AgReO4 [C2/m] | HSE06 hybrid DFT | theoretical band gap: 4.21 eV
NiMn2I2 [P-3m1] | HSE06 hybrid DFT | theoretical band gap: 0.00 eV
Cs4O(CO3) [Cmc21] | HSE06 hybrid DFT | theoretical band gap: 2.65 eV
V2WO6 [P42/mnm] | HSE06 hybrid DFT | theoretical band gap: 2.09 eV
SrAl2O4 [R-3] | HSE06 hybrid DFT | theoretical band gap: 5.10 eV; vs lab value: SrAl2O4 (P21): optical gap 6.5 eV (onset of fundamental absorption in VUV spectra)
Tl3PbNbO5 [Cm] | r²SCAN+rVV10 | theoretical band gap: 1.89 eV
Li2HgSn [F-43m] | HSE06 hybrid DFT | theoretical band gap: 0.00 eV
CsTl2InF6 [R3] | PBE0 | theoretical band gap: 6.06 eV